Simulation summary

| Formula | Space group | Case | Method | Remark | Result | experiment |
|---|---|---|---|---|---|---|
| Ca₄PSbO | I4mm | - | HSE06@PBE | - | calculated band-gap energy 2.0 eV | - |
| ReTa | P4/nmm | - | GGA-PBE | - | density of states N(E) averaged over approximately EF ± 0.2 eV 0.667 states/eV per atom; mean carrier speed at the Fermi energy 3.639 10⁵ m/s; intraband plasma frequency ωp (isotropic average) 4.781 eV; ωp (basal plane) 5.073 eV; c-axis Drude plasma frequency 4.135 eV; direction-averaged ρλ 10.84 10⁻¹⁶ Ω m² | - |
| SnGe₄SeTe₄ | R3m | +1.2% biaxial strain in the (0001) plane | rVV10 | doubtful | electron effective mass m* 0.26 m₀ | - |
| Pt₂SrBaAs₂ | P3̄m1 | -3% uniaxial strain along [11-20] | GGA-PBE | - | density of states N(E) averaged over approximately EF ± 0.2 eV 0.659 states/eV per atom; energy relative to the unstrained structure 6.926 meV/atom; uniaxial normal stress (compression negative) -2.688 GPa | - |
| SnHfSr₂O₆ | P4/mbm | - | GGA-PBEsol | - | ρ 7.070 g/cm³; ⟨dNN⟩ 2.163 angstrom; lattice parameter a 5.704 angstrom; cell length c 8.207 angstrom | - |
| zinc metasilicate | C2/m | +2% uniaxial strain along [010] | MACE-MPA-0 (machine-learned potential) | - | mean atomic volume 10 Å³ per atom | unstrained ZnSiO3 (C2/c): volume 11.05 Å³/atom (diffraction) |
| beta-mercury sulfide | F4̄3m | - | SevenNet-0+D3(BJ) (machine-learned potential) | - | G_VRH 7.29 GPa; E_Hill 20.91 GPa; elastic stiffness constant C11 57.17 GPa; elastic stiffness constant C12 50.89 GPa; elastic stiffness constant C44 12.67 GPa; Poisson's ratio (Voigt–Reuss–Hill average) 0.434 | C11 81.3 GPa (cubic), C12 62.2 GPa (β, 300 K), C44 26.4 GPa (β, 300 K) |
| manganite (HMnO₂) | - | +2.25% shear strain between [100] and [010] | r²SCAN | - | ⟨dNN⟩ 1.372 angstrom; shortest O–X distance (X in the first shell) 1.014 angstrom; longest O bond length in the first coordination shell 1.580 angstrom | - |
| KTi2TaO6 | P4mm | at 5 GPa | GGA-PBE | not the ground state | net magnetic moment μ 0.1 μB per atom | - |
| InScY₂N₄ | I4̄m2 | +4.5% biaxial strain in the (001) plane, other dimensions held | GGA-PBE | - | harmonic average of the effective mass of holes over crystal directions 0.363 m₀; energy relative to the unstrained structure 54.85 meV/atom; average in-plane stress (σxx + σyy)/2 (tensile > 0) 12.61 GPa | - |
| zirconium titanate | C2/m | +0.8% uniaxial strain along [010] | GGA-PBEsol | - | harmonic average of the effective mass of holes over crystal directions 2.658 m₀; energy relative to the unstrained structure 0.480 meV/atom; uniaxial normal stress (compression negative) 1.662 GPa | - |
| β-AlGaO₃ | - | -0.75% biaxial strain in the (001) plane | SevenNet-l3i5 (machine-learned potential) | - | mean atomic volume 10 Å³ per atom | - |
| vacancy-ordered double perovskite potassium hexabromostannate | Fm3̄m | -0.5% biaxial strain in the (110) plane | GGA-PBE | - | calculated band-gap energy 1.2 eV | - |
| AlLu₂LaO₆ | Pmn2₁ | - | MACE-MPA-0 (machine-learned potential) | - | heat of formation -3.4 eV atom⁻¹ | - |
| Sr2TiSnO6 | P4/mmm | - | HSE | - | calculated smallest direct gap 3.711 eV | - |
| Ti2CuAl | P4/mmm | - | MACE-MPA-0 (machine-learned potential) | - | heat of formation -0.2 eV atom⁻¹ | - |
| Nb₂TaN₃ | Cm | -0.8% biaxial strain in the (001) plane | GGA-PBEsol | - | mean atomic volume 11 Å³ per atom | - |
| GaInS₂ | R3m | -2% biaxial strain in the (0001) plane | MACE-MPA-0+D3(BJ) (machine-learned potential) | - | mean atomic volume 23 Å³ per atom | - |
| Mn2Au3Ni3 | P-4m2 | on the lattice of Mn2Pd3Ni3 | GGA-PBE | - | maximum spin magnetic moment on a single atom 3.777 Bohr magnetons | - |
| Cd₂Y₂KCsN₄ | I4̄2m | -0.8% biaxial strain in the (001) plane | GGA-PBEsol | doubtful: the gap is so narrow that the bands may be inverted | electron effective mass m* 0.24 m₀ | - |
| TaTiO₄ | Cmmm | - | GGA-PBE | - | ρ 7.088 g/cm³; ⟨dNN⟩ 2.016 angstrom; lattice parameter a 6.672 angstrom; b 6.810 angstrom; cell length c 3.019 angstrom; average distance from the Ta site to its 6 nearest neighbors 2.023 angstrom | - |
| Ga₃As₂Bi | I4̄m2 | on the lattice of Ga3P2Bi | GGA-PBE | - | ⟨dNN⟩ 2.489 angstrom; average distance from the As site to its 4 nearest neighbors 2.459 angstrom | - |
| Zn₂TlNaF₆ | Pmm2 | - | GGA-PBE | - | calculated band-gap energy 3.8 eV | - |
| Cs4TiGeCl12 | R-3m | - | DFT-LDA | doubtful | harmonic average of the effective mass of holes over crystal directions 1.893 m₀ | - |
| MoSn2Se6 | C2/m | - | rVV10 | not the ground state | net magnetic moment μ 0.1 μB per atom | - |
| ZnCdMgO₃ | P2₁ | -1.5% biaxial strain in the (001) plane | GGA-PBEsol | doubtful: it relaxed to a cell whose proportions differ from the given one's by over 8% | electron effective mass m* 0.20 m₀ | - |
| TaAlK₄Cl₁₂ | R3̄m | - | HSE06@PBE | - | calculated band-gap energy 2.9 eV | - |
| C15 PbAu₂ | - | - | DFT-LDA | doubtful: the k-mesh, or the interpolation on it, may be too coarse | G_VRH 31.89 GPa; E_Hill 88.37 GPa; elastic stiffness constant C11 160.6 GPa; elastic stiffness constant C12 112.7 GPa; elastic stiffness constant C44 38.61 GPa | - |
| Pt₃CoFe₄ | I4/mmm | +2.4% biaxial strain in the (001) plane, other dimensions held | r²SCAN | - | density of states N(E) averaged over approximately EF ± 0.2 eV 0.861 states/eV per atom; near-EF spin polarization -69.42 %; maximum spin magnetic moment on a single atom 3.255 Bohr magnetons | - |
| InAg₃Eu₄As₄ | P6̄m2 | at 1 GPa | DFT-LDA | doubtful | density of states N(E) averaged over approximately EF ± 0.4 eV 1.033 states/eV per atom; near-EF spin polarization 71.54 % | - |
| ScLuSi₂O₇ | C2 | - | LAK | doubtful: it includes the strain energy of another functional's geometry | heat of formation -3.5 eV atom⁻¹ | - |
| Sn₄Ge₉Si₃ | Cm | -3% biaxial strain in the (100) plane | TPSS | - | energy relative to the unstrained structure 20.36 meV/atom; average in-plane stress (σxx + σyy)/2 (tensile > 0) -4.459 GPa | - |